Calculations on Lu2Sc6SbAs7 in Imm2 (under uniaxial strain of +1% in the [010] direction) with PET-MAD-S 1.6 (machine-learned potential) yield an atomic volume of 21.8 Å^3/atom.

With GW (G0W0@r2SCAN), we obtain for Sr2Cu2ZrSe5 in C2/m (under uniaxial strain of +1.5% in the [010] direction) a calculated bandgap energy of 0.60 eV.

Calculations on MoMnIrGe in F-43m with OFR2 (remark: doubtful) yield an enthalpy of formation of -0.21 eV atom⁻¹.

When C8H4N2S2 (P21/c) at ambient pressure is measured, the volume is 11.69 Å³/atom (153 K, diffraction). With r2SCAN+D3(BJ), we obtain for C8H4N2S2 in P2_1/c (P = 4 GPa) an atomic volume of 9.8 Å^3/atom.

Calculations on LuAu3As2 in C2/m (constrained to the LaAu3As2 lattice) with DFT-PBEsol (remark: doubtful: a control may not isolate what it is meant to, or may not be quite as described) yield an electronic density of states near the Fermi level (within about 0.4 eV) of 0.353 states/eV per atom.

With DFT-PBEsol, we obtain for Ni3PdInBi in P-6m2 an electronic density of states near the Fermi level (within about 0.2 eV) of 0.757 states/eV per atom.

With r2SCAN+D3(BJ), we obtain for Pt5SSe8Te in P3m1 (+0.75% (0001) biaxial strain) an atomic volume of 21.0 Å^3/atom.

With MACE-MPA-0+D3(BJ) (machine-learned potential), we obtain for MgZnSiO4 in Cm a bulk elastic modulus of 169 GPa.